LDA gives In₅Cu₂Ag [Cm] (under biaxial strain of -0.8% in the (001) plane) (remark: doubtful: the k-mesh, or the interpolation on it, may be too coarse) an electronic density of states near the Fermi level (within about 0.2 eV) of 0.336 states/eV per atom.

SevenNet-l3i5 (machine-learned potential) predicts that NbTa₂HfC₃ [R3m] has a C44 of 93.21 GPa, a Voigt-Reuss-Hill Poisson ratio ν_VRH of 0.306, an isotropic aggregate V_P of 5.545 km s⁻¹, a shear sound speed (polycrystalline) of 2.931 km s⁻¹ and a Debye temperature from elastic constants of 416.6 K.

LDA gives NiPt₃S₈ [R-3m] (under biaxial strain of +0.8% in the (10-10) plane) a calculated band-gap energy of 0.25 eV.

TASK gives B₂PAs [I-42d] (+1.6% uniaxial deformation along [001], cell otherwise fixed) a m_h* (harmonic average over directions) of 0.217 mₑ.

GGA-PBEsol gives Sn₂Si₄C₅Ge [Pmm2] (remark: without LO-TO splitting) a highest optical phonon frequency at Γ of 784 cm^-1.

r2SCAN+D3(BJ) predicts that C₄Te₆ [P2₁/c] (under 8 GPa) has a softest optical mode frequency at q = 0 (negative if unstable) of 36.24 cm^-1.

r2SCAN+rVV10 gives Au₅Y₂P₂ [P4/mmm] a formation enthalpy of -0.54 eV atom⁻¹.

GGA-PBEsol gives ZnAu₅ [P-62m] (remark: without LO-TO splitting) a highest optical phonon frequency at Γ of 153 cm^-1.

LDA predicts that PdSrBr₆ [R-3] has a bulk modulus of 39 GPa.

r2SCAN+D3(BJ) gives C₆H₁₆ClN [P31c] (under 2 GPa) a volume per atom of 7.5 Å^3/atom. Experimentally, C6H16ClN (P31c) at ambient pressure has a volume of 8.60 Å³/atom (120 K, diffraction).

GGA-PBEsol predicts that CoAl₂Ru₂ [R3m] has a volume per atom of 13.3 Å^3/atom.

GGA-PBEsol predicts that ScGeNO₂ [I2₁2₁2₁] has a formation enthalpy of -1.86 eV atom⁻¹.